When WSTe (F-43m, cubic) is calculated with HSE, the near-Fermi-level density of states (DOS, window half-width ≈ 0.4 eV) is 0.546 states/eV per atom. When TaRu5Si4 (P4/mmm, tetragonal) is calculated with DFT-LDA (remark: doubtful: it includes the strain energy of another functional's geometry), the heat of formation is -0.64 eV per atom. Experimentally, HfPd (Cmcm) has a formation enthalpy of -134.8 kJ/mol (high-temperature mixing calorimetry at 1400 K). When HfPd (P4/nmm) is calculated with r2SCAN+rVV10, the heat of formation is -0.64 eV per atom. We ran GGA-PBEsol on ZrWFe2 (P4/mmm, tetragonal) and found that its second-order elastic constant C12 is 149.7 GPa, its second-order elastic constant C13 is 181.0 GPa, its second-order elastic constant C33 is 271.3 GPa, its second-order elastic constant C44 is 51.59 GPa, its maximum site-projected spin moment is 1.024 μB and its Poisson's ratio (Voigt–Reuss–Hill average) is 0.378. We ran HSE on elemental gallium (Cmcm, orthorhombic) (external pressure of 3 GPa) (remark: doubtful: it relaxed to a cell whose proportions differ from the given one's by over 8%) and found that its near-Fermi-level density of states (DOS, window half-width ≈ 0.2 eV) is 0.296 states/eV per atom and its mean Fermi velocity ⟨v_F⟩ is 15.10 10⁵ m/s. We ran RPA@r2SCAN on Ag2AlGaO4 (P-3m1) (1 + 1 superlattice) and found that its heat of formation is -1.82 eV per atom. We ran r²SCAN on AgInGa4S4Se4 (P-42m) (remark: without LO-TO splitting) and found that its highest Γ-point phonon frequency is 349 cm-1. When Ga2ZnGeN4 (I-4, tetragonal) is calculated with GGA-PBEsol (remark: without LO-TO splitting), the highest Γ-point phonon frequency is 699 cm-1. We ran r2SCAN+rVV10 on Ge3S3Se2Te (P3m1) and found that its near-Fermi-level density of states (DOS, window half-width ≈ 0.2 eV) is 0.291 states/eV per atom. When TaMoN2 (P-6, hexagonal) is calculated with PET-OMat-S (machine-learned potential), the volume is 11.2 Å3/atom. We ran r²SCAN on Al2PAs (Pmc21) (+1% uniaxial strain along [100]) and found that its strain energy per atom is 0.858 meV atom⁻¹ and its longitudinal stress in uniaxial tension (+) or compression (−) is 1.265 GPa. We ran WC on Mg3Cd (Pm-3m, cubic) (remark: doubtful) and found that its mean Fermi velocity ⟨v_F⟩ is 10.37 10⁵ m/s.